DFT-PBEsol gives ordered Sn0.25Ge0.125Si0.625 (space group Cm, #8) (-1% uniaxial strain along [100]) a volume of 23 Å³/atom. PBE+D3(BJ) gives CdGa2SnO6 (space group P-3m1, #164) (+1% biaxial strain in the (0001) plane) a strain normal to the (0001) plane of -2.445 %. DFT-PBE predicts that NbNiAl2 (space group Fm-3m, #225) has a density of states within about 0.2 eV of the Fermi level of 0.999 states/eV per atom and a mean Fermi velocity of 2.650 10⁵ m/s. PBE+U gives Be6GdAu3Al (space group R-3c) a largest spin moment on one atom of 6.920 μB. DFT-PBE gives Rb3Au3Sb2 (space group R-3m, #166) a volume of 35 Å³/atom. In the lab, Rb3Au3Sb2 (R-3m) shows a volume of 32.49 Å³/atom (diffraction). RPBE predicts that Cd2BiAsTe6 (space group P31m, #157) has a density of states within about 0.2 eV of the Fermi level of 0.590 states/eV per atom. DFT-PBE predicts that Ba2YTaO6 (space group P4/mmm, #123) (-2% uniaxial strain along [110]) (remark: doubtful) has a hole mass (harmonic mean over directions) of 0.719 m_e. DFT-PBE gives LiIn (space group Pm-3m, #221) a density of 5.165 g/cm³, a mean distance to the nearest neighbour of 2.941 Å, a lattice constant a of 3.395 Å and a mean distance from the Li site to its 8 nearest neighbours of 2.941 Å. When LiIn (Fd-3m) is measured, the density is 5.158 g/cm³ (single crystal, 293 K). DFT-r2SCAN predicts that TiNbRu2 (space group Fm-3m, #225) (at 10 GPa) has a volume of 15 Å³/atom. MACE-MPA-0 (machine-learned potential) gives YAl2InN4 (space group I-4m2, #119) (remark: without LO-TO splitting) a highest zone-center phonon of 612 cm-1. PET-OMAD-S+D3(BJ) (machine-learned potential) predicts that HfI4 (space group P2/c, #13) has a lowest optical phonon at the zone centre (negative if imaginary) of 31.24 cm⁻¹. SevenNet-0 (machine-learned potential) gives ordered Hg0.25Zn0.75S0.875Se0.125 (space group P3m1, #156) (-2% biaxial strain in the (11-20) plane) a volume of 22 Å³/atom. DFT-PBE gives TiN (space group Fm-3m) (on the lattice of InN) an elastic constant C44 of 109.7 GPa. r2SCAN+D3(BJ) predicts that ordered TaW0.5Mo0.5S4 (space group Pmm2, #25) has a lattice constant a of 3.246 Å, a lattice constant b of 12.28 Å, a lattice constant c of 5.627 Å, a density of 6.651 g/cm³ and a mean distance to the nearest neighbour of 2.432 Å. PET-MAD-S 1.6 (machine-learned potential) predicts that ordered Hf0.5Zr0.5N (space group P4/mmm, #123) (-3% biaxial strain in the (001) plane, other dimensions held) has an energy relative to the unstrained cell of 43.31 meV/atom and a mean in-plane stress, positive in tension of -21.25 GPa. PET-OMat-S (machine-learned potential) gives ordered In0.5Ga0.5P0.25As0.75 (space group Pm, #6) a volume of 26 Å³/atom.